{"compound": "HgPt3O6", "space_group": "Cmmm", "method": "DFT-PBEsol", "atomic volume [Å³ per atom]": 11.9}
{"compound": "BiSb5Te9", "space_group": "Cm", "system": "(001)-plane biaxial strain: -1.2%", "method": "PBE+D3(BJ)", "energy difference ΔE with respect to the unstrained lattice [meV per atom]": 2.033, "mean in-plane stress σ∥ (positive = tensile) [GPa]": -0.862}
{"compound": "MoNbS3Se", "space_group": "P3m1", "method": "PBE+D3(BJ)", "DOS within ~0.4 eV of EF [states/eV per atom]": 0.363}
{"compound": "Ir3RuO8", "space_group": "C2/m", "system": "[001], [100] shear strain component = +4.5%", "method": "DFT-r2SCAN", "mean nearest-neighbor separation [Å]": 1.959, "shortest Ir–X distance (X in the first shell) [Å]": 1.929, "maximum distance from Ir to its first-shell neighbors [Å]": 2.023}
{"compound": "BiCuN2", "space_group": "I-42d", "method": "PET-MAD-S 1.6 (machine-learned potential)", "lowest optical phonon frequency at Γ (imaginary shown as negative) [cm^-1]": 86.32}
{"compound": "Pb2CuTeO6", "space_group": "I4/m", "system": "-1% biaxial strain in the (001) plane", "method": "r2SCAN+rVV10", "largest atomic spin magnetic moment [μB]": 0.683, "energy difference ΔE with respect to the unstrained lattice [meV per atom]": 1.812, "mean in-plane stress σ∥ (positive = tensile) [GPa]": -2.283}
{"compound": "ordered Sn0.5Ge0.5O2", "space_group": "Cmmm", "system": "-1.5% [001] uniaxial strain", "method": "PET-MAD-S 1.6 (machine-learned potential)", "atomic volume [Å³ per atom]": 10.6}
{"compound": "HfGeTe4", "space_group": "Cmc21", "system": "(010)-plane biaxial strain: -0.75%", "method": "PET-OMAD-S+D3(BJ) (machine-learned potential)", "atomic volume [Å³ per atom]": 26.0, "measured": "unstrained HfGeTe4 (Cmc21): volume = 29.03 Å³/atom (290 K, diffraction)"}
{"compound": "InGaAlAs3", "space_group": "Pmm2", "method": "PET-OMat-S (machine-learned potential)", "atomic volume [Å³ per atom]": 25.6}
{"compound": "PtTiS2Se2", "space_group": "C2/m", "method": "vdW-DF-C09", "formation enthalpy [eV/atom]": -0.86}
{"compound": "delta′-Ti2N", "space_group": "I41/amd", "system": "+1.5% biaxial strain in the (001) plane", "method": "DFT-PBEsol", "atomic volume [Å³ per atom]": 12.6, "measured": "unstrained Ti2N (I41/amd): volume = 12.58 Å³/atom (diffraction)"}
{"compound": "FeCrSi2", "space_group": "P21", "system": "+3% uniaxial strain along [100]", "method": "DFT-PBE", "magnetic moment [Bohr magnetons per atom]": 0.31}
{"compound": "AlSc3Zn2O8", "space_group": "R-3m", "system": "under biaxial strain of +2% in the (0001) plane, other dimensions fixed", "method": "rigid-ion Morse (force field)", "energy difference ΔE with respect to the unstrained lattice [meV per atom]": 10.94, "mean in-plane stress σ∥ (positive = tensile) [GPa]": 7.371}
{"compound": "MgKSb", "space_group": "P4/nmm", "method": "DFT-PBE", "atomic volume [Å³ per atom]": 32.9, "measured": "volume = 31.65 Å³/atom (diffraction)"}
{"compound": "rutile VO2", "method": "DFT-PBEsol", "remark": "without LO-TO splitting", "ω_max(Γ) [cm^-1]": 704, "measured": "VO2 (low-temperature phase, P21/c): highest zone-centre phonon = 710 cm⁻¹ (infrared-active, E perpendicular to a_m, infrared spectroscopy)"}
{"compound": "Ca3NSb", "space_group": "Pm-3m", "method": "PBE0", "computed energy band gap [eV]": 1.86}